Crystal, Symmetry, Case, observed, Theory, Result
Co₂CuSi₂, R3m, -, -, PBEsol, crystal density 7.275 g cm⁻³; average distance from each atom to its closest neighbor 2.304 angstrom; a-axis length 3.812 angstrom; lattice parameter c 12.93 angstrom; mean distance between the copper site and the 14 closest atoms 2.605 angstrom
La₂Ir₃CuIn₄, P-4m2, -, -, r²SCAN, crystal density 10.41 g cm⁻³; average distance from each atom to its closest neighbor 2.790 angstrom; a-axis length 4.288 angstrom; lattice parameter c 11.95 angstrom; average distance from the In site to its first coordination shell 2.700 angstrom
CsHfSb, P4/nmm, -, -, PBEsol, crystal density 5.546 g cm⁻³; average distance from each atom to its closest neighbor 3.180 angstrom; a-axis length 4.539 angstrom; lattice parameter c 12.59 angstrom; mean distance between the hafnium site and the 4 closest atoms 2.878 angstrom
Nb₅Cd₂, I4/mmm, -, -, r²SCAN, crystal density 8.632 g cm⁻³; average distance from each atom to its closest neighbor 2.849 angstrom; a-axis length 3.387 angstrom; lattice parameter c 23.12 angstrom; mean distance between the cadmium site and the 14 closest atoms 3.178 angstrom
delafossite LuAgO2, R-3m, -, "a = 3.409, c = 18.588 Å (powder XRD)", HSE06, crystal density 8.195 g cm⁻³; average distance from each atom to its closest neighbor 2.112 angstrom; a-axis length 3.438 angstrom; lattice parameter c 18.69 angstrom; mean distance between the silver site and the 2 closest atoms 2.068 angstrom
PdAu₂Fe₄, Cmmm, -, -, PBEsol, crystal density 12.40 g cm⁻³; average distance from each atom to its closest neighbor 2.513 angstrom; a-axis length 2.899 angstrom; b-axis length 23.53 angstrom; lattice parameter c 2.841 angstrom; mean distance between the palladium site and the 14 closest atoms 2.731 angstrom
AgMgInTe3, Cm, -, -, r²SCAN, crystal density 5.128 g cm⁻³; average distance from each atom to its closest neighbor 2.781 angstrom; a-axis length 15.15 angstrom; b-axis length 4.583 angstrom; lattice parameter c 6.492 angstrom; angle β between the conventional lattice vectors a and c 115.2 degrees
AuCu, Pm-3m, -1.2% biaxial strain in the (001) plane, "unstrained AuCu (tetra-auricupride, P4/mmm): density = 15.03 g/cm³", r²SCAN, crystal density 14.82 g cm⁻³; average distance from each atom to its closest neighbor 2.668 angstrom; shortest center-to-vertex distance in the Au coordination polyhedron 2.668 angstrom; maximum distance from Au to its first-shell neighbors 2.668 angstrom; strain component in the direction normal to (001) 2.972 %
cubic CdS, F-43m, -, "density = 4.82 g/cm³ (cubic), a = 5.82 Å (zincblende, synthetic)", r²SCAN, crystal density 4.711 g cm⁻³; average distance from each atom to its closest neighbor 2.548 angstrom; a-axis length 5.884 angstrom; mean distance between the sulfur site and the 4 closest atoms 2.548 angstrom
Cd₂Pb₂Se₃Te, P3m1, -, -, r²SCAN, crystal density 5.865 g cm⁻³; average distance from each atom to its closest neighbor 2.793 angstrom; a-axis length 4.504 angstrom; lattice parameter c 16.18 angstrom; mean distance between the lead site and the 4 closest atoms 2.985 angstrom
MgSn₂P₂, R-3m, -, -, r²SCAN, crystal density 4.809 g cm⁻³; average distance from each atom to its closest neighbor 2.690 angstrom; a-axis length 3.935 angstrom; lattice parameter c 25.01 angstrom; mean distance between the phosphorus site and the 6 closest atoms 2.718 angstrom
La₅Ga₄, C2/m, -, -, r²SCAN, crystal density 6.278 g cm⁻³; average distance from each atom to its closest neighbor 2.950 angstrom; a-axis length 11.29 angstrom; b-axis length 4.745 angstrom; lattice parameter c 10.73 angstrom; angle β between the conventional lattice vectors a and c 116.4 degrees
MgBe₂Zn₃Te₆, P3m1, -, -, HSE06, crystal density 5.064 g cm⁻³; average distance from each atom to its closest neighbor 2.563 angstrom; a-axis length 4.236 angstrom; lattice parameter c 21.18 angstrom; mean distance between the beryllium site and the 4 closest atoms 2.527 angstrom
CoNi₅S₈, F-43m, +2.4% uniaxial strain along [110], -, r²SCAN, crystal density 4.897 g cm⁻³; average distance from each atom to its closest neighbor 2.181 angstrom; shortest center-to-vertex distance in the S coordination polyhedron 2.128 angstrom; maximum distance from S to its first-shell neighbors 2.294 angstrom; mean transverse strain ε_trans -0.724 %
KGaSe₂, I-42d, -, -, HSE06, crystal density 3.770 g cm⁻³; average distance from each atom to its closest neighbor 2.631 angstrom; a-axis length 7.249 angstrom; mean distance between the gallium site and the 4 closest atoms 2.418 angstrom
BaAg₂SnSe₄, P2, -, "BaAg2SnSe4 (orthorhombic, I222): density = 5.941 g/cm³ (calculated from X-ray cell)", r²SCAN, crystal density 5.949 g cm⁻³; average distance from each atom to its closest neighbor 2.664 angstrom; a-axis length 7.305 angstrom; b-axis length 8.191 angstrom; lattice parameter c 7.350 angstrom; angle β between the conventional lattice vectors a and c 91.22 degrees
SnTiS₃Te, P3m1, -, -, r²SCAN+rVV10, crystal density 4.631 g cm⁻³; average distance from each atom to its closest neighbor 2.576 angstrom; a-axis length 3.632 angstrom; lattice parameter c 12.25 angstrom; mean distance between the titanium site and the 6 closest atoms 2.479 angstrom
V₅CuSi₂, P-4m2, -, -, r²SCAN, crystal density 6.136 g cm⁻³; average distance from each atom to its closest neighbor 2.385 angstrom; a-axis length 4.604 angstrom; lattice parameter c 4.781 angstrom; mean distance between the copper site and the 14 closest atoms 2.715 angstrom
La₆FeCoC₈, P-1, -, -, PBEsol, crystal density 6.606 g cm⁻³; average distance from each atom to its closest neighbor 1.885 angstrom; a-axis length 5.696 angstrom; b-axis length 5.703 angstrom; lattice parameter c 8.462 angstrom; average distance from the La site to its first coordination shell 2.983 angstrom
FePtSe, P-3m1, -, -, r²SCAN+D3(BJ), crystal density 10.23 g cm⁻³; average distance from each atom to its closest neighbor 2.434 angstrom; a-axis length 3.988 angstrom; lattice parameter c 7.778 angstrom; mean distance between the platinum site and the 10 closest atoms 2.692 angstrom
Ba₃LaCu₄, P4/mmm, -, -, r²SCAN, crystal density 5.794 g cm⁻³; average distance from each atom to its closest neighbor 3.153 angstrom; a-axis length 3.862 angstrom; lattice parameter c 15.47 angstrom; average distance from the Cu site to its first coordination shell 3.216 angstrom
CsBrF₂, P6₃/mmc, -, -, HSE06, crystal density 3.233 g cm⁻³; average distance from each atom to its closest neighbor 2.232 angstrom; a-axis length 4.906 angstrom; lattice parameter c 12.36 angstrom; mean distance between the bromine site and the 2 closest atoms 1.959 angstrom
Ta5Zr2, I4/mmm, -, -, r²SCAN, crystal density 13.21 g cm⁻³; average distance from each atom to its closest neighbor 2.884 angstrom; a-axis length 3.339 angstrom; lattice parameter c 24.52 angstrom; mean distance between the zirconium site and the 8 closest atoms 3.097 angstrom
ordered InP₀.₅As₀.₅, P3m1, -, -, r²SCAN, crystal density 6.272 g cm⁻³; average distance from each atom to its closest neighbor 2.793 angstrom; a-axis length 3.924 angstrom; lattice parameter c 26.65 angstrom
Sr₃RuO₆, C2/m, -, -, r²SCAN, crystal density 5.193 g cm⁻³; average distance from each atom to its closest neighbor 2.090 angstrom; a-axis length 10.01 angstrom; b-axis length 5.875 angstrom; lattice parameter c 5.998 angstrom; angle β between the conventional lattice vectors a and c 123.5 degrees
ordered Ta₀.₅Nb₀.₅As, Pc, -, -, r²SCAN, crystal density 10.06 g cm⁻³; average distance from each atom to its closest neighbor 2.616 angstrom; a-axis length 4.882 angstrom; b-axis length 4.883 angstrom; lattice parameter c 6.354 angstrom; angle β between the conventional lattice vectors a and c 112.6 degrees
BeTe, F-43m, -2.4% uniaxial strain along [110], "unstrained BeTe (zincblende, F-43m): density = 5.09 g/cm³ (calculated density)", HSE06, crystal density 5.162 g cm⁻³; average distance from each atom to its closest neighbor 2.416 angstrom; shortest center-to-vertex distance in the Be coordination polyhedron 2.416 angstrom; maximum distance from Be to its first-shell neighbors 2.436 angstrom; mean transverse strain ε_trans 0.468 %
SrMg₂Au₂Si₂, R-3m, -, -, r²SCAN, crystal density 6.733 g cm⁻³; average distance from each atom to its closest neighbor 2.737 angstrom; a-axis length 4.390 angstrom; lattice parameter c 25.99 angstrom; mean distance between the silicon site and the 10 closest atoms 2.916 angstrom
AuCu₂Sn₄, C2/m, -, -, r²SCAN, crystal density 9.032 g cm⁻³; average distance from each atom to its closest neighbor 2.742 angstrom; a-axis length 12.91 angstrom; b-axis length 4.301 angstrom; lattice parameter c 5.513 angstrom; angle β between the conventional lattice vectors a and c 106.4 degrees
zinc-blende HgTe, -, -2% biaxial strain in the (110) plane, unstrained HgTe (F-43m): density = 8.2 g/cm³ (300 K), r²SCAN, crystal density 7.821 g cm⁻³; average distance from each atom to its closest neighbor 2.826 angstrom; shortest center-to-vertex distance in the Te coordination polyhedron 2.826 angstrom; maximum distance from Te to its first-shell neighbors 2.835 angstrom; strain component in the direction normal to (110) 1.909 %
Mo2As2P, Amm2, -, -, r²SCAN, crystal density 7.294 g cm⁻³; average distance from each atom to its closest neighbor 2.457 angstrom
Na₂HgMnCl₆, R3, -, -, PBEsol, crystal density 3.636 g cm⁻³; average distance from each atom to its closest neighbor 2.556 angstrom; a-axis length 6.780 angstrom; mean distance between the mercury site and the 6 closest atoms 2.689 angstrom